DFT results

Au$_{2}$CdI$_{4}$ (P$\bar{4}$2m, No. 111), on the lattice of Ag2CdI4 | HSE06 | mean nearest-neighbour distance: 2.829 Å | mean distance between the gold site and the 4 closest atoms: 2.827 Å
Fe$_{8}$Ga$_{2}$AlZn (P$\bar{1}$, No. 2) | optB88-vdW | total magnetic moment per atom: 1.47 μB/atom
KNa2P (Pmmn), -0.75% biaxial strain in the (001) plane | HSE06 | calculated band-gap energy: 0.86 eV
TiWC$_{2}$ (R3m, No. 160) | WC | calculated band-gap energy: 0.00 eV
MgLa$_{2}$O$_{4}$ (Imma, No. 74) | BEEF-vdW | cell volume per atom: 16.3 Å^3/atom
trigonal BaSi$_{2}$ (P$\bar{3}$m1, No. 164), +3.6% shear strain between [0001] and [1-100] | r2SCAN (remark: without LO-TO splitting) | highest phonon wavenumber at q = 0 (without LO–TO splitting): 408 cm^-1; vs experiment: BaSi2 (orthorhombic, Pnma): highest zone-centre phonon 486 cm⁻¹ (film, Raman microscopy)
Ga$_{3}$NAs$_{2}$ (I$\bar{4}$m2, No. 119) | r2SCAN+D3(BJ)-ATM | calculated band-gap energy: 0.00 eV
Ca4Sn6AlZn (P1) | PET-OMat-S (machine-learned potential) | cell volume per atom: 27.0 Å^3/atom
AlInS$_{2}$Se (Cc, No. 9) | optB88-vdW | cell volume per atom: 27.5 Å^3/atom
Zr$_{2}$PdGa (P4/mmm, No. 123) | r2SCAN+D3(BJ) | density of states within about 0.2 eV of the Fermi energy: 0.665 states/eV per atom | direction-averaged Drude plasma frequency: 4.258 eV | free-carrier plasma energy in the ab plane: 4.618 eV | unscreened plasma frequency along c: 3.426 eV | ρ$_{0λ}$ averaged over transport directions: 13.19 10⁻¹⁶ Ω m² | ρλ perpendicular to the c-axis: 11.23 10⁻¹⁶ Ω m²
cotunnite (PbCl2) (Pnma), at 4 GPa | HSE06 | calculated min. direct gap: 5.016 eV; vs experiment: PbCl2 (orthorhombic, Pnma) at ambient pressure: band gap 4.88 eV (298 K)
ZnSc$_{2}$SnN$_{4}$ (I$\bar{4}$, No. 82) | LDA (remark: doubtful) | hole eff. mass (directional harmonic avg.): 2.118 m0
Mg$_{2}$CdZnO$_{4}$ (P$\bar{4}$m2, No. 115), +0.5% uniaxial strain along [001] | SevenNet-0 (machine-learned potential) | strain energy: 0.050 meV per atom | uniaxial stress (+ tensile, − compressive): 0.237 GPa
VNiSb (F$\bar{4}$3m, No. 216), at 2.5 GPa | HSE06 (remark: without LO-TO splitting) | highest phonon wavenumber at q = 0 (without LO–TO splitting): 213 cm^-1
Ca6ZrSe8 (Fm-3m), +2.4% biaxial strain in the (111) plane, other dimensions held | r2SCAN | mean nearest-neighbour distance: 2.876 Å | d$_{min}$(Zr–first shell): 2.747 Å | first-shell Zr bond distance (max.): 2.747 Å
CuIn$_{3}$N$_{2}$S$_{2}$ (P$\bar{4}$m2, No. 115) | SevenNet-l3i5 (machine-learned potential) | cell volume per atom: 18.6 Å^3/atom
TaGa2Al3 (P-4m2) | mBEEF | density of states within about 0.4 eV of the Fermi energy: 0.408 states/eV per atom
Pb$_{6}$S$_{2}$SeTe$_{3}$ (C2/m, No. 12) | HISS+SOC | calculated min. direct gap: 0.403 eV
Nb3VSn2 (Amm2) | LAK | density of states within about 0.2 eV of the Fermi energy: 0.431 states/eV per atom
CuRh$_{3}$Al$_{4}$ (Im$\bar{3}$m, No. 229) | HSE06 | density of states within about 0.4 eV of the Fermi energy: 0.341 states/eV per atom | largest normal-mode wavenumber at the simulation cell's Brillouin-zone center: 331.3 cm^-1
LuTiAl$_{6}$ (P4/mmm, No. 123) | r2SCAN | heat of formation: -0.43 eV per atom
N4I3BrCl4 (P-1) | r2SCAN+D3(BJ) | theoretical density: 2.954 g/cc | mean nearest-neighbour distance: 2.036 Å | a-axis length: 7.769 Å | unit-cell parameter b: 7.904 Å | cell length c: 7.915 Å | average nearest-neighbor distance around Br (CN = 2): 2.410 Å
NbAuIn2 (P4/mmm) | r2SCAN+SOC | density of states within about 0.2 eV of the Fermi energy: 0.291 states/eV per atom | mean Fermi speed: 5.348 10⁵ m/s
MgGaTlSe$_{2}$Te$_{2}$ (C2, No. 5), +4.5% shear strain between [001] and [010] | PBEsol | strain energy: 3.400 meV per atom | stress in shear: 0.816 GPa